According to r²SCAN+U, FeSr$_{3}$O$_{5}$ (space group #71) (remark: the magnetic order is undecided) has a maximum local magnetic moment of 3.47 μB, a magnetisation μ$_{0M}$ of 0.36 T, a magnitude of the spin polarisation P at the Fermi energy of 100 % and a lowest energy among non-FM spin configurations, referenced to FM of 4 meV per magnetic atom. At the HSE06 under pressure (with r²SCAN's cells and pressures) level, beta-NaN$_{3}$ shows a dE_g/d ln V of the lowest direct gap (HSE06) of 0.59 eV. According to r2SCAN, BeSrSi (space group #187) has a total magnetic moment per atom of 0.00 μB per atom. According to r2SCAN, UPS (space group #129) has an energy above the lowest-energy combination of other phases of -76 meV/atom. At the r2SCAN level, Na3BiV2O8 (space group P-3) shows a volumetric mass density of 4.03 g cm⁻³, an energy above the lowest-energy combination of other phases of 58 meV/atom and an atomisation energy per atom of 4.90 eV atom⁻¹. At the r2SCAN level, CsRu2O5F (space group Imma) shows a volume per atom of 14.7 Å^3/atom. At the HSE06 level, Sn$_{2}$Sb$_{2}$Te$_{5}$ (space group #164) shows a computed bandgap energy of 0.44 eV. According to r2SCAN, Ba3Al2Ge3 (space group P-62m) has an energy above the lowest-energy combination of other phases of 37 meV/atom. At the r2SCAN level, Al$_{2}$Ni (space group #189) shows a volumetric mass density of 4.76 g cm⁻³, an atomisation energy per atom of 4.39 eV atom⁻¹ and a DOS(E$_{F}$) of 0.36 per eV per atom. According to r2SCAN, RbPbO$_{4}$B (space group #62) has a volume per atom of 14.9 Å^3/atom. According to PBEsol+DMFT at 600 K with a fixed double counting, paramagnetic, ThCr2Si2-type Ni$_{2}$BaAs$_{2}$ has a band gap of the paramagnetic state from DMFT of 0.0 eV, a DMFT mass enhancement of 1.2, a Sommerfeld coefficient γ per formula unit from DMFT of 9.8 mJ/(mol K²), a maximum DMFT instantaneous local moment √⟨m_z²⟩ of 1.00 μB and a largest long-time local moment (z component, paramagnetic DMFT) of 0.1 μB. Measurements on it find a band gap of 0 eV (metallic, no gap). At the r2SCAN level, CdSO4 (space group I41/amd) shows a ΔE$_{f}$ of -1.49 eV atom⁻¹. When CdSO4 (Pmn21) is measured, the formation enthalpy is -926.17 kJ/mol (298 K). At the r2SCAN level, AgPdMn$_{4}$ (space group #123) shows a total magnetic moment per atom of 0.00 μB per atom. At the HSE06 level, Ga$_{2}$SeS (space group #186) shows a computed smallest valence-to-conduction band separation at the same k-point of 2.36 eV. At the PBE level, In$_{2}$PtCe (space group #63) shows a volume per atom of 23.3 Å^3/atom. At the r²SCAN+rVV10 level, PoSeS (space group #156) shows a computed bandgap energy of 0.78 eV.